Simulation summary

compound, symmetry, case, method, remark, highest phonon wavenumber at q = 0 (without LO–TO splitting) [cm⁻¹], lab value
CoSe, "P6_3/mmc, No. 194", at 2 GPa, PET-OMat-S (machine-learned potential), without LO-TO splitting, 232, -
beta-tin Si, I41/amd, "+2.4% uniaxial strain along [110], other dimensions held", DFT (PBEsol), without LO-TO splitting, 320, "unstrained Si (diamond, Fd-3m): highest zone-centre phonon 520.2 cm⁻¹ (single crystal, 298 K, Raman scattering)"
Ni3ZnN, Pm-3m, on the lattice of Mn3ZnN, BLYP, without LO-TO splitting, 435, -
alpha-LiH2N, "I-4, No. 82", "-4.5% biaxial strain in the (110) plane, other dimensions held", r2SCAN meta-GGA, without LO-TO splitting, 3531, "unstrained LiH2N (I-4): highest zone-centre phonon 3310 cm⁻¹ (powder, FT-IR transmission)"
Sr2ZrSnO6, "P4/m, No. 83", -, MACE-MPA-0 (machine-learned potential), without LO-TO splitting, 702, -
BaNbO2S, "P4/mmm, No. 123", -, DFT (PBE), without LO-TO splitting, 397, -
PtCu3As2, P-4m2, -, MACE-MPA-0 (machine-learned potential), without LO-TO splitting, 202, -
GaSbSe2Te, R3m, -, PET-OMat-S+D3(BJ) (machine-learned potential), without LO-TO splitting, 215, -